Simulation summary

[DFT-HSE06] Li8PbO6 (octalithium plumbate) (space group R-3): theoretical band gap = 4.1 eV
[DFT-PBEsol] ThIrSi (space group P63/mmc): theoretical band gap = 0.0 eV; vs experimental value: ThIrSi (tetragonal, I41md): band gap = 0 eV (a metal, no gap)
[r2SCAN+rVV10] YBi2O4Cl (space group P4/mmm): theoretical band gap = 1.8 eV; vs experimental value: band gap = 2.5 eV (powder, diffuse reflectance)
[DFT-r2SCAN] SnOsS (space group Pmn21): theoretical band gap = 0.7 eV
[DFT-HSE06] RbCl5 (space group I4/mmm): theoretical band gap = 3.9 eV
[DFT-HSE06] TlI (space group Cmcm): theoretical band gap = 2.7 eV; vs experimental value: band gap = 2.79 eV
[DFT-HSE06] Ba2Mg3SiAs2 (space group P63/mmc): theoretical band gap = 0.6 eV
[DFT-r2SCAN] Sr2La4Ti5O18 (space group R-3): theoretical band gap = 3.0 eV
[DFT-r2SCAN] Tl3ReO5 (space group I4mm): theoretical band gap = 2.2 eV
[DFT-HSE06] ordered KBr0.75Cl0.25 (space group Pm-3m): theoretical band gap = 5.9 eV
[DFT-r2SCAN] Rb6W2MoO12 (space group C2/m): theoretical band gap = 5.1 eV
[DFT-HSE06] Ca3Ga2Ti3O12 (space group Ia-3d): theoretical band gap = 5.7 eV
[DFT-PBEsol] SrNb2O5 (space group I41/amd): theoretical band gap = 0.0 eV
[DFT-r2SCAN] LiZrCd2 (space group Fm-3m): theoretical band gap = 0.0 eV
[DFT-r2SCAN] NbPO5 (space group P2/m): theoretical band gap = 2.2 eV
[DFT-r2SCAN] YbCuAl (space group P-62m): theoretical band gap = 0.0 eV; vs experimental value: band gap = 0 eV (a metal, no gap)
[DFT-r2SCAN] TlAuZrTe3 (space group Cmc21): theoretical band gap = 0.4 eV
[DFT-HSE06] AcZn3N3 (space group R-3c): theoretical band gap = 1.6 eV
[DFT-HSE06] PtZrSe4 (space group P2/c): theoretical band gap = 1.2 eV
[G0W0 with spin-orbit coupling] Ra2P2Se6 (space group P21/c): theoretical band gap = 3.5 eV
[DFT-r2SCAN] Ca2GeAsN2 (space group P4mm): theoretical band gap = 0.0 eV
[GW (G0W0 from r2SCAN)] Y2ZnN2S (space group R-3m): theoretical band gap = 3.4 eV
[DFT-HSE06] CsMgAlF6 (space group Imma): theoretical band gap = 9.3 eV
[DFT-r2SCAN] Zr3NiIr2Bi3 (space group Imm2): theoretical band gap = 0.0 eV